Cu2SnBr6 (R-3), at 4 GPa by rVV10 (remark: without LO-TO splitting) => highest optical phonon frequency at Γ 218 1/cm
ordered CsVTe₀.₅S₀.₅Se₂ (P1) by DFT-LDA => mixing energy relative to CsVSSe₂ and CsVTeSe₂ in the P-1 structure 13.54 meV/atom
Co₂VTaSb₂ (P-4m2) by MACE-MPA-0 (machine-learned potential) => Voigt–Reuss–Hill shear modulus 58.72 GPa, Hill-averaged Young's modulus 157.2 GPa, elastic tensor component C11 246.8 GPa, elastic tensor component C12 134.4 GPa, elastic tensor component C13 110.3 GPa, elastic tensor component C33 260.4 GPa
ErNaSe₂ (R-3m) by r2SCAN meta-GGA => volume 25.2 Å^3/atom
KBrCl2 (R-3m) by DFT-LDA => enthalpy of formation -1.25 eV atom⁻¹
NiSnO3 (R-3), -2.25% uniaxial strain along [11-20] by rigid-ion Morse (force field) => volume 11.2 Å^3/atom
ordered ScSe₀.₅S₀.₅ (R3m) by PET-OMAD-S (machine-learned potential) => enthalpy of formation -1.80 eV atom⁻¹
ordered K₀.₅Na₀.₅SnBr₃ (R3) by LAK => harmonic average of the effective mass of holes over crystal directions 0.629 m_e
ordered Sr₀.₂₅Ca₀.₇₅O (Pm-3m), +3% equibiaxial strain in (001) by EV93 => average ε_∞ 3.647, mean long-wavelength refractive index 1.910, signed birefringence (n_ε − n_ω) 0.014
AgTeF₆ (Fm-3m) by r²SCAN-L => enthalpy of formation -1.78 eV atom⁻¹
Ti₂ZrO (Imma) by SevenNet-l3i5 (machine-learned potential) (remark: doubtful: the cells may differ in a second way, such as a distortion that only some of them made, so their differences needn't come from the stated change) => volume 15.5 Å^3/atom; vs experiment: Ti2ZrO (Cmmm): volume 15.04 Å³/atom (diffraction)
PtAsS (Pmn2₁) by r2SCAN meta-GGA => DOS near E_F (about ±0.2 eV) 0.563 states/eV per atom, polarization-averaged intraband plasma energy 4.044 eV, product of resistivity and electron mean free path, averaged over directions 14.57 10⁻¹⁶ Ω m²
Cu₃S₂Se (R3m) by HSE06 hybrid DFT => DOS near E_F (about ±0.2 eV) 0.590 states/eV per atom
SrNi2SiGe (Fmm2) by BEEF-vdW => DOS near E_F (about ±0.4 eV) 0.642 states/eV per atom
Lu₃YS₈ (P1) by vdW-DF2 => enthalpy of formation -1.90 eV atom⁻¹
SnIn₂CdO₆ (R3) by HSE06 hybrid DFT => calculated lowest direct band-gap energy E_dir 2.628 eV
KLiSO₄ (I-4), at the lattice parameters of LiAgSO₄ by DD-RSH-CAM => calculated E_g 11.25 eV
InAu₆ (P4/mmm) by r²SCAN+rVV10 => enthalpy of formation 0.01 eV atom⁻¹
W₃Ta₂HfC₆ (P4mm), at the lattice parameters of HfTa₂Nb₃C₆ by SCAN+rVV10 => calculated E_g 0.00 eV
L21 AlFeCo₂, -1% equibiaxial strain in (001) by HSE06 hybrid DFT => calculated E_g 0.00 eV
CuMgSr₂ (P4mm) by HSE06 hybrid DFT => bulk modulus K 22 GPa
Ir₂Zr₂Ca (I4/mmm), -3% equibiaxial strain in (001) by DFT (PBEsol) => DOS near E_F (about ±0.2 eV) 0.637 states/eV per atom, strain energy 20.57 meV/atom, half-trace of the in-plane stress tensor (compression negative) -5.300 GPa
GaAl2P2As (P3m1), +2% uniaxial strain along [11-20], other dimensions held by DFT (PBEsol) => strain energy 3.708 meV/atom, uniaxial tensile stress (negative in compression) 2.852 GPa
GaRh₂BaAs (I4mm) by DFT (PBEsol) => DOS near E_F (about ±0.4 eV) 0.361 states/eV per atom